DFT results

formula  symmetry  case  method  remark  result  measured
HfTiFe2H2  Amm2  under biaxial strain of -1.6% in the (001) plane  PET-OMat-S (machine-learned potential)  -  cell volume per atom 10.2 A^3/atom  -
nickel monosilicide  Pmmn  4 GPa  PBE  -  lowest zone-centre optic mode frequency (negative when imaginary) 179.2 cm-1  -
MgZn3S4  P3m1  ε_[0001] = -2.4%, uniaxial  HSE06@PBE  -  theoretical band gap 3.60 eV  Zn0.75Mg0.25S (alloy, P63mc): band gap 3.95 eV (film, 300 K, optical transmission)
WMoS2Se2  Cm  sheared by +1.2% between the [010] and [001] axes  GFN1-xTB (tight binding)  doubtful: it relaxed to a cell whose proportions differ from the given one's by over 8%  strain energy per atom 0.562 meV atom⁻¹; τ_shear 0.839 GPa  -
zinc(II) oxide  -  sheet, biaxially strained in plane by +1.5%  PBEsol  -  E_vac − E_CBM 3.70 eV  -
lautite (CuAsS)  -  under biaxial strain of -1% in the (001) plane  LDA  -  average DOS within approximately ±0.4 eV of the Fermi level 0.101 states/eV per atom; strain energy per atom 1.232 meV atom⁻¹; average in-plane stress (tensile positive) -1.044 GPa  -
Hf3Zr3N4  C2/m  ε_[001] = +3%, uniaxial  PBE  -  average DOS within approximately ±0.2 eV of the Fermi level 0.418 states/eV per atom; strain energy per atom 11.89 meV atom⁻¹; uniaxial stress (tension positive) 8.930 GPa  -
Na4Ag4SeSTe2  I4mm  +3.6% biaxial strain in the (001) plane  PBEsol  -  strain energy per atom 8.443 meV atom⁻¹; average in-plane stress (tensile positive) 1.617 GPa  -